Relaxed structures from a DFT study of Bi on Al's site in Y3Al5O12 (Ia-3d)

They can include metastable forms and reference structures, such as a clean host or a free molecule. Learned potentials proposed many of the starting structures, and made any amorphous part.

A periodic cell (Al19BiO48Y12, charge +2), relaxed in r2SCAN with forces of up to 0.15 eV/Å left:
80
Lattice="6.0052 6.0052 -6.0052 6.0052 6.0052 6.0052 6.0052 -6.0052 -6.0052" pbc="T T T"
O 11.649 0.685 -10.079
Al 10.476 -0.02 -8.915
O 13.237 2.403 -8.624
O 9.358 1.219 -8.378
Al 12.001 2.986 -7.505
O 8.386 3.396 -7.22
O 7.78 -0.379 -6.621
O 6.69 -4.072 -6.37
O 11.399 1.773 -6.387
O 12.602 4.206 -6.376
Al 8.993 -1.497 -6.019
Al 6.007 0 -6.007
Y 8.992 1.501 -6.022
Al 9.103 4.469 -6.027
Y 14.878 4.455 -6.04
O 6.622 1.76 -5.649
O 10.213 -0.369 -5.418
O 13.772 6.364 -5.392
O 7.939 5.643 -5.323
O 8.411 -2.617 -4.784
O 14.402 2.621 -4.788
O 9.64 3.352 -4.788
Y 6.041 -2.864 -4.456
Al 6.028 2.909 -4.471
Y 11.995 2.985 -4.507
O 6.377 -0.589 -4.209
O 12.369 0.616 -4.247
O 11.633 5.392 -4.234
O 8.627 1.219 -3.617
O 15.408 4.792 -3.627
O 9.394 7.229 -3.603
O 4.788 2.373 -3.354
O 7.22 3.624 -3.397
O 13.23 8.397 -3.386
Y 10.459 -0.033 -3.142
Al 3.004 -3.002 -3.005
Y 4.508 0.017 -2.987
Al 7.503 0.011 -2.988
Al 3.004 3.003 -3.005
Al 9.009 3.003 -3.004
Al 10.516 5.994 -3.022
Y 13.512 5.99 -3.022
Y 7.558 6.038 -2.866
O 13.23 3.634 -2.656
O 4.788 -2.391 -2.623
O 10.799 2.381 -2.611
O 8.623 -1.224 -2.405
O 2.611 1.213 -2.383
O 9.391 4.787 -2.393
O 6.386 0.613 -1.775
O 5.648 5.389 -1.762
O 11.642 6.595 -1.799
Y 11.979 8.871 -1.552
Y 6.023 3.019 -1.501
Al 11.991 3.097 -1.538
O 8.379 2.654 -1.221
O 3.616 3.385 -1.222
O 9.608 8.622 -1.225
O 10.079 0.364 -0.685
O 4.247 -0.359 -0.617
O 7.805 6.375 -0.591
O 11.397 4.245 -0.359
Bi 0.001 0 -0.001
Al 6.007 0 -0.002
Al 8.915 1.537 0.019
Y 3.143 1.551 0.03
Y 9.027 4.505 0.014
Al 6.006 6.005 -0.002
Al 9.026 7.501 0.01
O 5.416 1.798 0.368
O 6.62 4.233 0.377
O 11.329 10.078 0.361
O 10.239 6.384 0.612
O 9.631 2.61 1.212
Al 6.018 3.019 1.494
O 8.66 4.787 2.37
O 4.783 3.601 2.616
Al 7.542 6.026 2.907
Al 3.005 3.003 3.001
O 6.369 5.323 4.071

A periodic cell (Al19BiO48Y12), relaxed in r2SCAN:
80
Lattice="6.0052 6.0052 -6.0052 6.0052 6.0052 6.0052 6.0052 -6.0052 -6.0052" pbc="T T T"
O 11.642 0.816 -9.936
Al 10.489 0.02 -8.887
O 13.257 2.434 -8.613
O 9.323 1.222 -8.345
Al 12.003 2.992 -7.517
O 8.421 3.412 -7.199
O 7.774 -0.406 -6.618
O 6.824 -3.924 -6.376
O 11.401 1.767 -6.413
O 12.598 4.205 -6.375
Y 14.917 4.476 -6.063
Al 8.997 -1.511 -6.016
Al 6.006 0.001 -6.007
Y 8.983 1.499 -6.014
Al 9.133 4.482 -5.986
O 6.657 1.738 -5.646
O 10.212 -0.37 -5.421
O 13.749 6.368 -5.356
O 8.086 5.636 -5.19
O 8.441 -2.606 -4.761
O 14.408 2.634 -4.786
O 9.674 3.317 -4.784
Y 6.064 -2.906 -4.476
Al 5.986 2.879 -4.484
Y 12.004 2.973 -4.511
O 12.374 0.651 -4.269
O 6.377 -0.585 -4.208
O 11.605 5.396 -4.24
O 8.641 1.22 -3.611
O 15.424 4.813 -3.593
O 9.404 7.251 -3.572
O 7.199 3.59 -3.413
O 13.232 8.402 -3.373
O 4.784 2.338 -3.318
Y 10.483 -0.058 -3.101
Al 3.005 -3.003 -3.005
Y 4.51 0.007 -2.977
Al 7.517 0.009 -2.992
Al 3.004 3.003 -3.004
Al 9.009 3.002 -3.004
Al 10.501 5.997 -3.016
Y 13.511 5.999 -3.033
Y 7.534 6.062 -2.909
O 13.233 3.668 -2.692
O 4.786 -2.396 -2.634
O 10.82 2.415 -2.595
O 8.614 -1.245 -2.436
O 2.594 1.192 -2.416
O 9.378 4.785 -2.397
O 6.414 0.61 -1.768
O 11.642 6.59 -1.802
O 5.644 5.354 -1.74
Y 6.014 3.031 -1.5
Al 12.032 3.127 -1.525
Y 11.956 8.913 -1.53
O 8.345 2.688 -1.224
O 3.61 3.371 -1.222
O 9.578 8.613 -1.247
O 9.934 0.37 -0.816
O 4.269 -0.362 -0.652
O 7.807 6.375 -0.588
O 11.36 4.268 -0.364
Bi 0.002 0.001 -0.003
Al 6.007 0 -0.002
Al 8.885 1.524 -0.022
Y 9.036 4.507 0.005
Al 6.007 6.005 -0.002
Al 9.021 7.517 0.007
Y 3.101 1.53 0.056
O 5.421 1.801 0.368
O 6.617 4.237 0.404
O 11.196 9.934 0.369
O 10.244 6.412 0.607
O 9.597 2.594 1.191
Al 6.016 3.014 1.509
O 8.696 4.784 2.337
O 4.761 3.57 2.605
Al 7.529 5.985 2.877
Al 3.004 3.003 3.001
O 6.375 5.186 3.923

A periodic cell (Al19BiO48Y12, charge +1, atomic moments summing to 0.9 μB), relaxed in r2SCAN:
80
Lattice="6.0052 6.0052 -6.0052 6.0052 6.0052 6.0052 6.0052 -6.0052 -6.0052" pbc="T T T"
O 11.642 0.758 -10.002
Al 10.48 0.002 -8.899
O 13.247 2.421 -8.616
O 9.337 1.221 -8.36
Al 12.002 2.989 -7.507
O 8.403 3.404 -7.208
O 7.775 -0.394 -6.62
O 6.763 -3.995 -6.376
O 11.399 1.768 -6.401
O 12.602 4.206 -6.374
Y 14.9 4.467 -6.054
Al 8.996 -1.501 -6.017
Al 6.007 0 -6.007
Y 8.986 1.497 -6.019
Al 9.119 4.474 -6.005
O 6.641 1.749 -5.647
O 10.213 -0.368 -5.417
O 13.76 6.367 -5.373
O 8.015 5.637 -5.251
O 8.427 -2.609 -4.773
O 14.409 2.627 -4.788
O 9.659 3.331 -4.786
Y 6.053 -2.888 -4.466
Al 6.005 2.892 -4.475
Y 11.999 2.978 -4.512
O 12.373 0.634 -4.258
O 6.375 -0.589 -4.209
O 11.618 5.393 -4.239
O 8.634 1.219 -3.61
O 15.416 4.803 -3.61
O 9.402 7.24 -3.587
O 7.208 3.609 -3.405
O 13.231 8.403 -3.379
O 4.786 2.353 -3.332
Y 10.472 -0.046 -3.119
Al 3.004 -3.002 -3.004
Y 4.512 0.012 -2.98
Al 7.508 0.01 -2.991
Al 3.004 3.003 -3.005
Al 9.009 3.003 -3.004
Al 10.511 5.996 -3.019
Y 13.509 5.994 -3.029
Y 7.545 6.053 -2.89
O 13.232 3.652 -2.677
O 4.788 -2.397 -2.628
O 10.81 2.398 -2.604
O 8.617 -1.234 -2.423
O 2.603 1.202 -2.398
O 9.384 4.787 -2.399
O 6.401 0.612 -1.769
O 5.646 5.371 -1.751
O 11.644 6.594 -1.801
Y 6.019 3.027 -1.498
Al 12.013 3.113 -1.534
Y 11.965 8.894 -1.541
O 8.36 2.676 -1.223
O 3.61 3.378 -1.221
O 9.592 8.614 -1.236
O 10.001 0.37 -0.758
O 4.257 -0.36 -0.635
O 7.806 6.373 -0.591
O 11.378 4.256 -0.362
Al 6.007 0 -0.002
Bi 12.008 0.002 -0.001
Y 3.119 1.54 0.045
Al 8.898 1.533 -0.003
Y 9.033 4.508 0.011
Al 6.007 6.005 -0.002
Al 9.023 7.506 0.008
O 5.417 1.799 0.366
O 6.619 4.237 0.392
O 11.255 10.001 0.367
O 10.244 6.399 0.611
O 9.615 2.603 1.2
Al 6.017 3.016 1.499
O 8.682 4.785 2.352
O 4.772 3.585 2.608
Al 7.538 6.004 2.891
Al 3.004 3.003 3.001
O 6.375 5.248 3.995

A periodic cell (Al19BiO48Y12, charge +2), relaxed in r2SCAN:
80
Lattice="6.0052 6.0052 -6.0052 6.0052 6.0052 6.0052 6.0052 -6.0052 -6.0052" pbc="T T T"
O 11.614 0.617 -10.229
Al 10.509 0 -9.009
Al 9.021 3.004 -8.999
O 13.202 2.418 -8.649
O 9.406 1.221 -8.393
Al 11.984 3.008 -7.513
O 8.416 3.375 -7.213
O 7.818 -0.358 -6.593
O 6.598 -4.208 -6.378
O 11.395 1.781 -6.383
O 12.626 4.216 -6.395
Al 9.034 -1.496 -6.001
Al 11.998 -0.011 -6.005
Y 9.021 1.51 -5.993
Al 9.001 4.515 -6.001
Y 15.026 4.495 -6.018
Al 6.05 -0.013 -5.914
O 6.62 1.789 -5.619
O 10.237 -0.367 -5.385
O 7.776 5.636 -5.391
O 13.823 6.364 -5.421
O 8.395 -2.615 -4.792
O 14.421 2.63 -4.799
O 9.615 3.433 -4.743
Y 5.994 -2.99 -4.512
Y 12.074 2.902 -4.524
Al 5.979 2.997 -4.5
O 11.828 5.282 -4.317
O 6.375 -0.628 -4.196
O 12.389 0.594 -4.223
O 9.191 7.313 -3.72
O 8.64 1.192 -3.633
O 15.411 4.784 -3.619
O 4.776 2.38 -3.371
O 7.196 3.587 -3.362
O 13.243 8.392 -3.372
Al 8.965 -2.909 -2.989
Y 4.495 0 -3.004
Al 7.507 0 -3.004
Y 10.52 0 -3.004
Al 8.964 2.91 -3.017
Al 3.015 3.001 -3.014
Y 7.365 6.005 -3.003
Bi 10.511 6.004 -3.007
Y 13.655 6.006 -3.002
O 10.795 2.42 -2.651
O 4.776 -2.38 -2.636
O 13.243 3.618 -2.634
O 8.64 -1.19 -2.375
O 2.623 1.219 -2.408
O 9.193 4.697 -2.285
O 6.375 0.629 -1.812
O 5.608 5.388 -1.783
O 11.822 6.727 -1.692
Y 5.993 2.989 -1.494
Al 12.018 3.008 -1.514
Y 12.072 9.106 -1.485
O 9.614 8.58 -1.263
O 8.395 2.615 -1.215
O 3.619 3.379 -1.223
O 4.22 -0.353 -0.583
O 10.238 0.368 -0.622
O 7.775 6.374 -0.616
O 11.405 4.265 -0.43
Al 6.051 0.013 -0.094
Y 2.94 1.519 -0.099
Al 11.999 0.011 -0.001
Al 9.034 1.496 -0.006
Al 9.001 7.495 -0.006
Y 8.946 4.486 0.097
O 5.399 1.738 0.43
O 6.598 4.208 0.371
O 11.396 10.23 0.376
O 10.224 6.358 0.582
O 9.624 2.626 1.221
Al 6.014 2.997 1.512
O 8.629 4.785 2.407
O 4.79 3.585 2.649
Al 7.506 6.005 3.002
O 6.384 5.41 4.221

A periodic cell (Al19BiO48Y12), relaxed in r2SCAN with forces of up to 0.16 eV/Å left:
80
Lattice="6.0052 6.0052 -6.0052 6.0052 6.0052 6.0052 6.0052 -6.0052 -6.0052" pbc="T T T"
O 11.605 0.592 -10.245
Al 10.51 0 -9.008
O 13.154 2.427 -8.655
O 9.415 1.238 -8.416
Al 11.959 3.004 -7.523
O 8.423 3.368 -7.217
O 7.862 -0.353 -6.582
O 12.675 4.194 -6.473
O 6.591 -4.215 -6.37
O 11.369 1.805 -6.365
Al 9.058 -1.486 -6.004
Al 6.073 0.026 -5.957
Al 11.999 0.011 -5.996
Y 9.011 1.517 -5.975
Al 9.001 4.508 -5.998
Y 15.017 4.492 -6.033
O 6.658 1.807 -5.553
O 10.251 -0.357 -5.369
O 7.753 5.604 -5.426
O 13.876 6.364 -5.437
O 8.35 -2.543 -4.813
O 14.43 2.637 -4.791
O 9.594 3.434 -4.728
Y 6.002 -2.973 -4.517
Al 5.952 2.998 -4.493
Y 12.078 2.969 -4.524
O 11.996 5.214 -4.358
O 6.366 -0.601 -4.207
O 12.387 0.607 -4.209
O 9.057 7.355 -3.782
O 8.648 1.202 -3.608
O 15.418 4.769 -3.594
O 4.76 2.364 -3.361
O 7.147 3.573 -3.362
O 13.267 8.428 -3.406
Al 3.014 -2.993 -3.012
Al 8.938 -2.949 -3.029
Y 4.494 0 -3.003
Al 7.507 0 -3.006
Y 10.521 0.001 -3.003
Al 3.014 2.993 -2.991
Al 8.931 2.951 -2.974
Y 7.401 6.012 -3
Bi 10.508 5.979 -3.02
Y 13.618 6.007 -3.002
O 4.761 -2.364 -2.645
O 10.786 2.443 -2.637
O 13.269 3.579 -2.596
O 8.65 -1.199 -2.404
O 2.626 1.207 -2.394
O 9.031 4.658 -2.208
O 6.366 0.601 -1.805
O 5.601 5.413 -1.766
O 11.954 6.783 -1.665
Y 6.004 2.974 -1.49
Al 12.018 3.009 -1.505
Y 12.068 9.039 -1.487
O 9.593 8.586 -1.272
O 8.348 2.54 -1.194
O 3.644 3.363 -1.198
O 4.229 -0.368 -0.561
O 10.257 0.359 -0.64
O 7.748 6.414 -0.577
O 11.424 4.275 -0.427
Al 6.086 -0.029 -0.057
Y 2.945 1.52 -0.031
Al 9.065 1.489 -0.005
Y 8.942 4.488 0.035
Al 9.001 7.505 -0.008
Al 12.002 11.999 -0.009
O 5.423 1.728 0.424
O 6.589 4.216 0.365
O 11.371 10.206 0.359
O 10.229 6.371 0.565
O 9.649 2.645 1.198
Al 6.013 2.994 1.503
O 8.63 4.796 2.398
O 4.784 3.569 2.634
Al 7.506 6.005 3.004
O 6.383 5.396 4.211

A periodic cell (Al19BiO48Y12, charge -2), relaxed in r2SCAN with forces of up to 0.41 eV/Å left:
80
Lattice="6.0052 6.0052 -6.0052 6.0052 6.0052 6.0052 6.0052 -6.0052 -6.0052" pbc="T T T"
O 11.67 0.572 -10.237
Al 10.555 -0.006 -9.011
O 13.164 2.518 -8.591
O 9.437 1.228 -8.441
Al 11.948 3.039 -7.494
O 8.448 3.355 -7.226
O 7.924 -0.357 -6.577
O 6.594 -4.226 -6.401
O 11.388 1.818 -6.361
O 12.63 4.22 -6.411
Al 9.114 -1.464 -6.018
Y 9.014 1.507 -6.001
Al 9.01 4.488 -5.993
Y 15.011 4.479 -6.045
Al 6.123 -0.008 -5.908
O 6.702 1.812 -5.508
O 7.745 5.555 -5.468
O 10.286 -0.319 -5.397
O 13.847 6.334 -5.389
O 8.302 -2.402 -4.83
O 14.451 2.641 -4.835
O 9.595 3.38 -4.752
Y 6.047 -3.036 -4.502
Al 5.957 3.001 -4.501
Y 12.002 3.019 -4.494
O 11.833 5.242 -4.311
O 6.372 -0.59 -4.174
O 12.392 0.621 -4.213
O 8.771 7.49 -3.995
O 8.661 1.192 -3.607
O 15.432 4.778 -3.607
O 4.765 2.375 -3.366
O 7.149 3.567 -3.38
O 13.327 8.501 -3.424
Al 8.88 -2.864 -3.095
Bi 10.608 6.609 -3.051
Al 3.036 -2.98 -3.025
Y 4.498 0.01 -3.025
Al 7.505 0.026 -2.984
Y 10.53 0.004 -3.005
Al 8.947 2.941 -2.958
Y 7.58 5.932 -2.979
Y 13.578 6.016 -3.006
O 4.769 -2.362 -2.65
O 10.794 2.407 -2.611
O 13.264 3.587 -2.624
O 2.621 1.224 -2.446
O 8.629 -1.165 -2.347
O 9.029 4.521 -2.15
O 6.349 0.583 -1.795
O 5.652 5.41 -1.771
Y 6.034 3.002 -1.484
Al 12.015 3.033 -1.504
O 12.115 6.741 -1.52
Y 12.084 8.987 -1.53
O 9.615 8.571 -1.333
O 8.312 2.43 -1.179
O 3.642 3.379 -1.224
O 4.201 -0.376 -0.601
O 10.253 0.336 -0.599
O 7.77 6.385 -0.556
O 11.476 4.244 -0.352
Y 2.911 1.52 -0.114
Al 6.031 -0.024 -0.028
Al 9.047 1.454 0.036
Y 9.003 4.462 -0.034
Al 6.026 6.001 0.018
Al 9.031 7.486 -0.043
Al 12.015 11.973 -0.008
O 5.382 1.753 0.293
O 11.351 10.179 0.335
O 6.575 4.174 0.396
O 10.261 6.383 0.578
O 9.681 2.623 1.192
Al 5.937 2.904 1.548
O 8.666 4.814 2.393
O 4.719 3.75 2.561
Al 7.511 5.995 2.979
Al 9.024 9.014 2.98
O 6.392 5.396 4.198

A periodic cell (Al19BiO48Y12, charge -1, atomic moments summing to 0.8 μB), relaxed in r2SCAN with forces of up to 0.43 eV/Å left:
80
Lattice="6.0052 6.0052 -6.0052 6.0052 6.0052 6.0052 6.0052 -6.0052 -6.0052" pbc="T T T"
O 11.626 0.594 -10.244
Al 10.514 0.004 -9.017
O 13.147 2.502 -8.614
O 9.402 1.238 -8.45
Al 11.94 3.039 -7.503
O 8.434 3.377 -7.249
O 7.913 -0.389 -6.547
O 6.589 -4.213 -6.379
O 11.388 1.8 -6.379
O 12.622 4.222 -6.412
Al 9.107 -1.497 -5.999
Y 9.017 1.492 -6.033
Al 9.007 4.49 -5.998
Y 15 4.487 -6.037
Al 12.021 5.98 -5.991
Al 6.147 0.039 -5.912
O 6.723 1.835 -5.477
O 7.733 5.56 -5.46
O 10.285 -0.354 -5.374
O 13.837 6.362 -5.406
O 8.342 -2.495 -4.814
O 14.441 2.627 -4.828
O 9.593 3.341 -4.798
Y 6.026 -2.989 -4.509
Al 5.955 3.018 -4.482
Y 12.023 2.998 -4.506
O 11.828 5.214 -4.256
O 6.377 -0.603 -4.177
O 12.393 0.612 -4.227
O 8.845 7.392 -3.886
O 8.657 1.185 -3.598
O 15.417 4.77 -3.607
O 4.764 2.376 -3.357
O 13.278 8.473 -3.433
O 7.144 3.587 -3.345
Al 8.888 -2.915 -3.059
Y 4.495 0.004 -3.015
Al 7.506 0.014 -2.977
Y 10.522 -0.001 -3.022
Al 8.967 2.932 -3.023
Al 3.015 2.991 -3.012
Y 7.448 5.933 -3.018
Y 13.572 5.986 -3.027
Bi 10.499 6.401 -2.807
O 4.753 -2.359 -2.654
O 10.806 2.387 -2.63
O 13.273 3.572 -2.619
O 8.643 -1.186 -2.372
O 2.627 1.21 -2.419
O 9.171 4.604 -2.394
O 6.358 0.599 -1.777
O 5.605 5.414 -1.777
Y 6.007 2.972 -1.481
Al 12.021 3.02 -1.512
O 12.216 6.857 -1.545
Y 12.124 9.066 -1.481
O 9.611 8.61 -1.3
O 8.367 2.556 -1.21
O 3.649 3.353 -1.206
O 4.207 -0.368 -0.577
O 10.235 0.352 -0.619
O 7.777 6.373 -0.589
O 11.462 4.283 -0.409
Y 9.039 4.507 -0.084
Al 11.996 -0.007 -0.013
Y 2.927 1.506 -0.049
Al 9.033 1.488 0
Al 6.019 6.008 0.002
Al 9.034 7.489 -0.046
O 5.397 1.751 0.383
O 6.596 4.204 0.352
O 11.357 10.206 0.356
O 10.285 6.407 0.591
O 9.661 2.655 1.169
Al 5.994 2.987 1.497
O 8.65 4.815 2.353
O 4.764 3.602 2.615
Al 9.017 3.028 2.954
Al 7.515 6.006 2.971
O 6.382 5.415 4.191

A periodic cell (Al19BiO48Y12, charge +1, atomic moments summing to 0.8 μB), relaxed in r2SCAN with forces of up to 0.17 eV/Å left:
80
Lattice="6.0052 6.0052 -6.0052 6.0052 6.0052 6.0052 6.0052 -6.0052 -6.0052" pbc="T T T"
O 11.616 0.605 -10.235
Al 10.514 -0.001 -9.008
O 13.178 2.424 -8.658
O 9.409 1.226 -8.405
Al 11.979 3.007 -7.518
O 8.424 3.369 -7.214
O 7.85 -0.355 -6.585
O 6.598 -4.209 -6.376
O 11.39 1.79 -6.38
O 12.649 4.206 -6.427
Al 9.05 -1.491 -6.002
Al 12.007 -0.001 -6.002
Y 9.021 1.508 -5.978
Al 9.005 4.51 -5.997
Y 15.025 4.487 -6.033
Al 6.076 0.014 -5.929
O 6.653 1.809 -5.574
O 10.253 -0.364 -5.378
O 7.768 5.621 -5.41
O 13.849 6.353 -5.421
O 8.372 -2.577 -4.805
O 14.427 2.635 -4.799
O 9.603 3.421 -4.739
Y 6 -2.979 -4.521
Y 12.069 2.939 -4.527
Al 5.973 3.003 -4.487
O 11.884 5.256 -4.334
O 6.372 -0.613 -4.2
O 12.393 0.604 -4.218
O 9.114 7.34 -3.767
O 8.649 1.199 -3.611
O 15.415 4.779 -3.608
O 4.77 2.375 -3.363
O 13.255 8.41 -3.388
O 7.174 3.589 -3.35
Al 3.014 -2.998 -3.004
Al 8.951 -2.932 -3.015
Y 4.494 -0.002 -3.006
Al 7.511 0 -3.003
Y 10.523 0.001 -3.007
Al 8.954 2.931 -2.992
Al 3.014 2.999 -3.005
Y 7.387 6.003 -3.011
Bi 10.509 6.023 -2.984
Y 13.638 6.002 -3.008
O 4.771 -2.378 -2.643
O 10.795 2.428 -2.644
O 13.253 3.603 -2.623
O 8.648 -1.199 -2.39
O 2.628 1.216 -2.403
O 9.121 4.669 -2.249
O 6.371 0.608 -1.805
O 5.614 5.401 -1.778
O 11.923 6.772 -1.658
Y 5.999 2.974 -1.488
Al 12.019 3.013 -1.509
Y 12.079 9.084 -1.48
O 9.606 8.577 -1.272
O 8.371 2.577 -1.198
O 3.633 3.372 -1.212
O 4.222 -0.36 -0.579
O 10.247 0.359 -0.627
O 7.771 6.385 -0.603
O 11.423 4.278 -0.427
Al 6.061 -0.008 -0.07
Y 2.945 1.521 -0.068
Al 12.004 0.002 -0.005
Al 9.044 1.486 -0.002
Al 9.003 7.499 -0.008
Y 8.954 4.481 0.07
O 5.412 1.737 0.423
O 6.599 4.21 0.366
O 11.386 10.219 0.372
O 10.234 6.368 0.568
O 9.639 2.629 1.211
Al 6.015 2.996 1.507
O 8.634 4.792 2.4
O 4.79 3.576 2.644
Al 7.511 6.006 2.999
O 6.386 5.409 4.214

A periodic cell (Al39BiO96Y24, charge +2), relaxed in r2SCAN:
160
Lattice="0 0 -12.0104 0 12.0104 0 12.0104 0 0" pbc="T T T"
Al 8.913 1.538 -11.983
Y 3.151 1.555 -11.971
Al 3.006 4.518 -12.008
Y 8.998 4.519 -12.004
O 0.617 7.765 -11.652
O 5.418 1.799 -11.637
O 6.617 4.224 -11.64
O 11.333 10.082 -11.647
O 7.764 0.359 -11.394
O 4.219 5.641 -11.402
O 10.23 6.382 -11.403
O 1.928 11.648 -11.334
O 9.634 2.616 -10.798
O 2.41 3.389 -10.782
O 8.398 8.633 -10.803
O 3.631 9.363 -10.796
Al 6.019 3.022 -10.5
Y 0.039 3.151 -10.456
Al 0.027 8.914 -10.473
Y 5.996 8.981 -10.498
O 0.373 5.418 -10.211
O 6.375 6.611 -10.222
O 5.629 11.403 -10.23
O 11.648 0.677 -10.082
O 3.389 1.229 -9.6
O 8.646 4.787 -9.617
O 2.627 7.232 -9.614
O 9.395 10.799 -9.634
O 7.232 2.396 -9.384
O 4.797 3.615 -9.375
O 10.796 8.38 -9.363
O 1.212 9.633 -9.395
Al 4.518 0.002 -9.005
Al 3.022 3.022 -8.989
Al 9.008 3.006 -9.003
Al 1.51 6.019 -8.988
Y 4.508 6.01 -8.995
Al 7.506 5.999 -9.008
Y 10.498 6.015 -8.981
Al 3.007 9.008 -9.004
Al 9.004 9.004 -9.008
Y 7.492 12.004 -8.999
Y 1.554 0.039 -8.859
Al 10.473 11.984 -8.913
O 1.229 2.41 -8.622
O 10.803 3.613 -8.633
O 4.789 8.407 -8.635
O 7.224 9.617 -8.646
O 9.363 1.215 -8.379
O 2.636 4.797 -8.396
O 8.635 7.221 -8.406
O 3.377 10.803 -8.398
O 5.641 0.608 -7.792
O 6.377 5.398 -7.792
O 0.37 6.617 -7.787
O 11.652 11.393 -7.765
Al 0.002 3.006 -7.492
Y 6.009 3.015 -7.502
Y 0.006 8.999 -7.492
Al 6.011 9.009 -7.506
O 3.615 2.636 -7.213
O 8.407 3.375 -7.221
O 2.393 8.646 -7.223
O 9.615 9.384 -7.232
O 1.799 0.374 -6.592
O 10.222 5.635 -6.61
O 4.218 6.378 -6.612
O 7.787 11.64 -6.616
O 11.403 1.78 -6.382
O 0.608 4.219 -6.37
O 6.613 7.793 -6.377
O 5.4 10.223 -6.375
Al 0 0 -6.005
Al 6.005 0 -6.005
Al 3.022 1.511 -5.992
Y 8.981 1.513 -6.014
Y 3.015 4.508 -6.001
Al 9.008 4.504 -5.999
Al 0 6.005 -6.005
Al 6.005 6.005 -6.005
Al 3.002 7.507 -6.011
Y 8.995 7.502 -6.009
Y 3.029 10.498 -5.996
Al 8.988 10.5 -6.019
O 6.61 1.788 -5.635
O 5.397 4.218 -5.633
O 11.402 7.792 -5.641
O 0.607 10.23 -5.629
O 4.223 0.37 -5.394
O 7.792 5.633 -5.398
O 1.788 6.375 -5.401
O 10.211 11.637 -5.418
O 2.396 2.627 -4.778
O 9.617 3.364 -4.787
O 3.603 8.635 -4.789
O 8.396 9.375 -4.797
Al 5.999 3.002 -4.504
Y 12.004 3.012 -4.519
Y 6.001 8.995 -4.508
Al 12.008 9.005 -4.518
O 0.358 0.617 -4.246
O 11.641 5.394 -4.223
O 5.633 6.613 -4.218
O 6.369 11.402 -4.219
O 8.633 1.207 -3.612
O 3.375 4.79 -3.604
O 9.374 7.213 -3.614
O 2.647 10.796 -3.631
O 4.786 2.393 -3.364
O 7.221 3.603 -3.376
O 1.207 8.398 -3.377
O 10.781 9.6 -3.389
Y 10.456 11.971 -3.151
Al 1.537 0.027 -3.097
Y 4.518 0.007 -3.012
Al 3.006 3.007 -3.003
Al 9.003 3.003 -3.006
Y 1.512 5.996 -3.029
Al 4.504 6.011 -3.002
Y 7.502 6.001 -3.015
Al 10.5 5.992 -3.022
Al 3.002 9.005 -3.007
Al 8.989 8.989 -3.021
Al 7.492 12.009 -3.006
O 10.798 2.377 -2.615
O 1.215 3.631 -2.647
O 7.213 8.396 -2.636
O 4.778 9.615 -2.626
O 2.615 1.212 -2.377
O 9.383 4.779 -2.396
O 3.364 7.224 -2.393
O 8.621 10.782 -2.41
O 0.362 11.334 -1.929
O 6.381 0.608 -1.78
O 5.635 5.4 -1.788
O 11.637 6.593 -1.799
Y 11.971 8.86 -1.554
Y 6.014 3.029 -1.513
Al 11.984 3.097 -1.537
Al 5.992 8.988 -1.51
O 8.379 2.647 -1.214
O 3.612 3.378 -1.208
O 9.6 8.622 -1.229
O 2.376 9.395 -1.212
O 10.082 0.363 -0.676
O 1.78 5.629 -0.607
O 7.791 6.37 -0.608
O 4.246 11.652 -0.617
O 0.677 1.929 -0.363
O 11.393 4.246 -0.359
O 5.394 7.787 -0.37
O 6.593 10.211 -0.374
Bi 0 0 0
Al 6.005 0 0
Al 0 6.005 0
Al 6.005 6.005 0
Y 3.012 7.492 -0.006
Al 9.005 7.492 -0.002
Al 3.097 10.473 -0.027
Y 8.86 10.456 -0.04
